First-principles data

When orthorhombic K2GeWF12 (Cmmm) is calculated with PET-MAD-S 1.6 (machine-learned potential), the volume is 16 Å³ per atom.
When monoclinic ScInO2Se (P2/m) (external pressure of 15 GPa) is calculated with GGA-PBEsol, the volume is 15 Å³ per atom.
When SnSiO4 (Cmmm) (+1.5% biaxial strain in the (010) plane) is calculated with r²SCAN+rVV10, the volume is 10 Å³ per atom.
When orthorhombic ordered CsPbCl1.5I0.5Br (Pmm2) is calculated with r²SCAN, the volume is 41 Å³ per atom.
We ran r²SCAN on VCoB2 (I-4m2) (at 2.5 GPa) and found that its volume is 8 Å³ per atom.
When ZrTi3N4 (Cmmm) is calculated with r²SCAN, the volume is 10 Å³ per atom.
When trigonal InBP2 (P3m1) (+3% uniaxial strain parallel to [0001]) is calculated with GGA-PBEsol, the volume is 18 Å³ per atom.
When α-Ta is calculated with TPSS, the volume is 18 Å³ per atom. Measurements on it find a volume of 18.06 Å³/atom (diffraction).
We ran rSCAN on rock-salt InAs (Fm-3m) and found that its volume is 23 Å³ per atom. In experiments on InAs (F-43m), the volume is 27.79 Å³/atom (diffraction).
When Pt4AgCuIn2 (P4/mmm) (-1.5% uniaxial strain along [110]) is calculated with MACE-MPA-0 (machine-learned potential), the volume is 16 Å³ per atom.
We ran r²SCAN+rVV10 on rhombohedral GeSb2S4 (R-3m) (biaxial ε∥ = +0.5%, (0001) plane) and found that its volume is 23 Å³ per atom.
We ran PET-OMAD-S (machine-learned potential) on Ag6CTe (P-6m2) and found that its volume is 18 Å³ per atom.